Simulation summary

formula	space group	case	method	remark	result	expt.
zinc manganese sulfide (Zn3MnS4)	P3m1	-	r2SCAN, with HSE06's ε∞	-	highest vibration at Γ, with the longitudinal shift 349 cm⁻¹	-
Ca-Pr compound Ca13Pr2	P-1	-	r²SCAN	-	density 2.10 g/cm³; energy above competing phases 30 meV/atom; states at Fermi level 0.90 per eV per atom	-
As1 Be1 P1 Si1	Cc	-	r²SCAN	-	density 3.34 g/cm³; energy above competing phases 4 meV/atom; cohesive energy 4.05 eV/atom	-
BeB2C2	Pmmn	-	r2SCAN+rVV10	-	formation energy -0.15 eV/atom	-
ThCr2Si2-type KNi2Se2	I4/mmm	-	r²SCAN	-	largest atomic moment 0.97 μB; magnetisation 0.27 T; size of the spin polarisation at Fermi level 32 %; lead of parallel spins over the best other order 6 meV per magnetic atom	-
kesterite Cu2ZnSnS4	-	temperature: 300, bands: hse06, carriers: electrons, doping: 19	phonons at Γ and the response to a field (r2SCAN)	-	static permittivity, as AMSET was given it 11.8; polar phonon's effective energy 36 meV	-
Mn2FeAl3	C2/m	-	r²SCAN	-	shear modulus 66 GPa; Young's modulus 165 GPa	-
Lu1 O6 Sb1 Sn1	P2_1/c	-	r²SCAN	-	lattice thermal conductivity in its best direction at 300 K by the Boltzmann equation in r2SCAN 7.87 W/(m K)	-
Sr-Pt-Cu compound Sr2PtCu	P2_1/m	-	r²SCAN	-	bulk modulus 42 GPa	-
As4 Ge1 In2 Zn1	I-42m	-	HSE06	-	theoretical band gap 0.66 eV	-
Co-Al compound Co5Al3	P4/mmm	-	r2SCAN, with independent particles	-	film's extinction coefficient k at 193 nm 1.92; film's refractive index n at 193 nm 2.14; thickness for an optical density of 3 at 193 nm 55 nm	-
strontium scandium oxide (SrSc2O2)	I4/mmm	-	r2SCAN+rVV10	-	volume 23.3 Å³/atom	-
Ge1 S2	Pa-3	-	r2SCAN+rVV10	-	shear modulus 25 GPa; Young's modulus 69 GPa	Ge1 S2 (amorphous): shear modulus 8.9 GPa, Young's modulus 20 GPa
Al4 As4 Cd1 Se1	R3m	-	HSE06	-	theoretical least direct gap 2.42 eV	-
nickel niobium sulfide (NiNb3S6)	P6_322	-	r²SCAN	-	magnetic moment 0.00 μB/atom	-
Zr-Ni-Ga compound Zr2NiGa3	Cm	-	r²SCAN	-	resistivity at 300 K 41.4 μΩ cm	-
Ag2 O3 Si1	Cmc2_1	-	r²SCAN	-	density 6.01 g/cm³; energy above competing phases 43 meV/atom; cohesive energy 4.70 eV/atom	Ag2 O3 Si1 (orthorhombic, P212121): density 6070 kg/m³
BiSc4Te3	I4/mmm	-	r2SCAN+rVV10	-	ratio of the second-greatest to the greatest of the three principal plasma energies 1; share of sunlight that a flat surface absorbs 57 %; transmittance of daylight through a film 10 nm thick 52 %; plasmonic quality −ε1/ε2 at 633 nm 0.00; reflectance at 633 nm 27 %; contrast of the reflectance between polarisations at 633 nm 1 points	-
Er2NiS	R-3m	-	r²SCAN	-	bulk modulus 88 GPa	-
Ti3AlH3	Pm-3n	-	r²SCAN	-	formation energy -0.46 eV/atom	-
vanadium oxide (VO)	Pmmn	temperature: 300, grain: 20, mass of: O, mass: 4.0	Boltzmann equation in the hybrid HSE06, with O's mass set to 4	without scattering by spins	mean lattice thermal conductivity at 300 K by the Boltzmann equation in HSE06, with one element's mass changed 117.81 W/(m K); lattice thermal conductivity in its best direction at 300 K by the Boltzmann equation in HSE06, with one element's mass changed 146.51 W/(m K); lattice thermal conductivity in its worst direction at 300 K by the Boltzmann equation in HSE06, with one element's mass changed 86.48 W/(m K); ratio of the best direction's lattice thermal conductivity to the worst's at 300 K by the Boltzmann equation in HSE06, with one element's mass changed 1.69; mean lattice thermal conductivity with one isotope of each element at 300 K by the Boltzmann equation in HSE06, with one element's mass changed 117.95 W/(m K); lattice thermal conductivity along a at 300 K by the Boltzmann equation in HSE06, with one element's mass changed 146.51 W/(m K)	-
zinc tungsten nitride (Zn3WN4)	Pmn2_1	-	DD-r2SCANH with spin-orbit coupling	-	theoretical band gap 4.19 eV	band gap 4.0 eV (powder, diffuse reflectance)
Y-Ag-In compound Y11Ag4In9	Cmmm	(110) slab	r²SCAN	-	work function 3.28 eV	-
As1 Cd1 P1 Si1	Cc	-	HSE06, on the structure from r2SCAN+rVV10, of the electrons alone, at long wavelengths	-	birefringence in HSE06 0.051; refractive index in HSE06 3.118	-